We ran DFT-HSE06 on alpha-Zn3P2 in P4_2/nmc, No. 137 and found that its calculated minimum direct band gap is 1.15 eV. In the lab, it shows a band gap of 1.5 eV (300 K, direct). When DyFeO3 orthoferrite is calculated with B3LYP (remark: 4f levels left out), the calculated VBM–CBM gap is 3.54 eV. When DyFeO3 (Pnma) is measured, the band gap is 2.1 eV (nanostructure). We ran G0W0@r2SCAN on CaO (at the r2SCAN geometry) and found that its calculated VBM–CBM gap is 6.66 eV. Experiment gives CaO (Fm-3m) a band gap of 7.0 eV. We ran DFT-PBEsol on alpha-NaSbS2 and found that its atomic volume is 23.2 Å3/atom. When NaSbS2 (P-1) is measured, the volume is 23.95 Å³/atom (diffraction). When Ba2BiInS5 in Cmc2_1, No. 36 is calculated with revPBE, the enthalpy of formation is -1.22 eV/atom. We ran revPBE on K3GdF6 in P21/c (remark: the highest polar mode's) and found that its TO phonon frequency at Γ is 339 cm-1. When ZnTa2O6 in P4_2/mnm, No. 136 is calculated with PBE+D3, the enthalpy of formation is -2.54 eV/atom. When C15 YRh2 is calculated with DFT-r2SCAN, the atomic volume is 17.6 Å3/atom. In the lab, YRh2 (Fd-3m) shows a volume of 17.49 Å³/atom (diffraction). When orthorhombic LuFeO3 in Pnma, No. 62 is calculated with BLYP, the lattice constant a is 5.639 Å, the lattice parameter b is 7.753 Å and the lattice parameter c is 5.269 Å. Experiment gives LuFeO3 (Pnma) a = 5.547, b = 7.565, c = 5.213 Å (diffraction, on the paper's own axes). When SrHI3O9 in P21/c is calculated with optB88-vdW, the enthalpy of formation is -1.01 eV/atom. When Rb2CuVS4 in Fddd, No. 70 is calculated with optB86b-vdW, the calculated minimum direct band gap is 1.54 eV. When wurtzite-derived Zn2PN3 is calculated with DFT (LDA), the enthalpy of formation is -0.69 eV/atom.